Simulation summary

With PET-MAD-S 1.6 (machine-learned potential), we obtain for Cu2ZnSnSe4 in I-42m (+1.5% biaxial strain in the (100) plane, other dimensions held) a lowest optical phonon at the zone centre (negative if imaginary) of 62.93 cm⁻¹.

Calculations on orthorhombic Hg4SeTe2S in Aem2 with Stillinger-Weber (force field) yield a bulk modulus of 50 GPa.

With r2SCAN meta-GGA, we obtain for antifluorite Na$_{2}$S in Fm$\bar{3}$m, no. 225 (+0.8% biaxial strain in the (001) plane) an energy relative to the unstrained cell of 0.498 meV/atom and a mean in-plane stress, positive in tension of 0.592 GPa.

Calculations on L12 GeNi$_{3}$ (at 8 GPa) with GGA-PBEsol yield a lowest optical phonon at the zone centre (negative if imaginary) of 186.7 cm⁻¹.

With GGA-PBE, we obtain for anatase O$_{2}$Ti in I4$_{1}$/amd, no. 141 a volume of 11.7 Å³/atom. As measured, O2Ti (I41/amd) has a volume of 11.36 Å³/atom (diffraction).

With r2SCAN meta-GGA, we obtain for O$_{6}$Pb$_{2}$SnTi in P4/mmm, no. 123 a calculated band gap of 2.18 eV.

With PBEsol+D3(BJ), we obtain for CeLaO$_{3}$ in P3m1, no. 156 (+2.4% biaxial strain in the (0001) plane) a net magnetic moment of 0.20 μB/atom.

With PET-OMat-S (machine-learned potential), we obtain for Pb$_{3}$Y in Pm$\bar{3}$m, no. 221 a volume of 29.4 Å³/atom. In experiments on it, the volume is 27.89 Å³/atom (diffraction).

Calculations on tetragonal BaTiO3 in P4mm (+1% biaxial strain in the (001) plane) with PW91 yield a volume of 13.4 Å³/atom. As measured, unstrained BaTiO3 (P4mm) has a volume of 12.86 Å³/atom (diffraction).

Calculations on ZrSnSe4 in P2/m with PBE+D3(BJ) yield a shortest distance from Se to its first shell of neighbours of 2.686 Å and a longest distance from Se to its first shell of neighbours of 2.801 Å.

Calculations on boron carbide (B$_{13}$C$_{2}$) (+0.75% biaxial strain in the (10-10) plane) with GGA-PBE yield a density of states within about 0.4 eV of the Fermi level of 0.211 states/eV per atom, an energy relative to the unstrained cell of 1.150 meV/atom and a mean in-plane stress, positive in tension of 3.852 GPa.

Calculations on Al$_{4}$As$_{3}$In$_{3}$Sb$_{4}$ in R3m, no. 160 with GGA-PBE yield a volume of 29.8 Å³/atom.

With GGA-PBE, we obtain for CsF$_{6}$HfRb in P3m1, no. 156 (+3% uniaxial strain along [11-20], other dimensions held) an energy relative to the unstrained cell of 1.779 meV/atom and a uniaxial stress, positive in tension of 0.892 GPa.

With SevenNet-0+D3(BJ) (machine-learned potential), we obtain for gamma-InSe (-2% uniaxial strain along [0001]) (remark: without LO-TO splitting) a highest zone-center phonon frequency of 236 cm-1. Experimentally, unstrained InSe (gamma (layered), R3m) has a highest zone-centre phonon of 227 cm⁻¹ (Raman).

With GGA-PBE, we obtain for B$_{2}$FePd in Amm2, no. 38 (-1.2% biaxial strain in the (001) plane) a volume of 9.3 Å³/atom.

With GW (G0W0 from PBE), we obtain for LaO$_{3}$Y in P3m1, no. 156 (+2.4% biaxial strain in the (0001) plane, other dimensions held) a calculated smallest direct gap of 6.113 eV.

With EAM (force field), we obtain for face-centered cubic Pd a longitudinal speed of sound in a polycrystal of 4.658 km/s, a transverse speed of sound in a polycrystal of 2.027 km/s and an elastic Debye temperature of 278.2 K. In the lab, Pd (Fm-3m) shows a longitudinal speed of sound of 4540 m/s (fcc, 293 K), a transverse speed of sound of 2.005 km/s (cubic, 0 K) and a Debye temperature of 275 K (fcc, 298 K, calorimetric).

Calculations on CdO$_{2}$Sn in P4/nmm, no. 129 with rev-vdW-DF2 yield a formation energy of -1.06 eV/atom.

Calculations on Cd$_{2}$MgSe$_{4}$Zn in Amm2, no. 38 (-3.6% uniaxial strain along [100], other dimensions held) with GGA-PBEsol yield a mean distance to the nearest neighbour of 2.493 Å, a shortest distance from Cd to its first shell of neighbours of 2.587 Å and a longest distance from Cd to its first shell of neighbours of 2.619 Å.

Calculations on CoRhAl2 in P4/mmm with PET-OMat-S (machine-learned potential) yield a bulk modulus of 180 GPa.

With PBEsol+D3(BJ), we obtain for tetragonal GeO$_{2}$ a volume of 9.6 Å³/atom. As measured, GeO2 (P42/mnm) has a volume of 9.21 Å³/atom (diffraction).

Calculations on IrPdRe$_{6}$ in P$\bar{6}$m2, no. 187 (on the lattice of Mn6IrPd) with GGA-PBEsol yield a density of states within about 0.2 eV of the Fermi level of 0.378 states/eV per atom.

With SCAN, we obtain for AgInLi$_{2}$ in F$\bar{4}$3m, no. 216 a density of states within about 0.2 eV of the Fermi level of 0.300 states/eV per atom and a mean Fermi velocity of 11.03 10⁵ m/s.

Calculations on Cl$_{9}$CsW$_{3}$ in P$\bar{3}$, no. 147 (+0.8% biaxial strain in the (0001) plane) with PET-MAD-S 1.6 (machine-learned potential) yield a volume of 26.5 Å³/atom.

With r2SCAN meta-GGA, we obtain for Ge$_{2}$PdPt$_{3}$Si$_{2}$ in Pm, no. 6 (+1.6% uniaxial strain along [100]) a longest distance from Pd to its first shell of neighbours of 2.949 Å and a mean transverse strain of -0.512 %.

Calculations on CLiSe$_{2}$ in P2$_{1}$/c, no. 14 with SevenNet-0 (machine-learned potential) (remark: doubtful: it relaxed to a cell whose proportions differ from the given one's by over 8%) yield a formation energy of -0.22 eV/atom.

With MACE-MPA-0 (machine-learned potential), we obtain for CdMgO$_{10}$Zn$_{8}$ in P3m1, no. 156 (+2% uniaxial strain along [1-100], other dimensions held) an energy relative to the unstrained cell of 2.680 meV/atom and a uniaxial stress, positive in tension of 3.318 GPa.

With SCAN, we obtain for kyanite (Al$_{2}$O$_{5}$Si) (-3% uniaxial strain along [001]) a calculated band gap of 6.76 eV. Experiment gives unstrained Al2O5Si (kyanite, P-1) a band gap of 9.4 eV (300 K, normal-incidence specular reflectance).

With HSE06@PBE, we obtain for MgZnSe2 in Cm (+2.4% uniaxial strain along [001], other dimensions held) a calculated smallest direct gap of 2.701 eV.

With r2SCAN+D4, we obtain for HgMgTe$_{2}$ in P3m1, no. 156 a lowest optical phonon at the zone centre (negative if imaginary) of 26.38 cm⁻¹.

With r2SCAN meta-GGA, we obtain for a two-dimensional crystal of Br$_{3}$ClCr$_{2}$I$_{2}$ (-0.5% biaxial strain in its plane) (remark: doubtful) an electron affinity of 4.98 eV.

With GGA-PBE, we obtain for AlB$_{2}$N$_{3}$ in Imm2, no. 44 (+0.75% shear strain between [010] and [001]) a static dielectric constant of 9.0.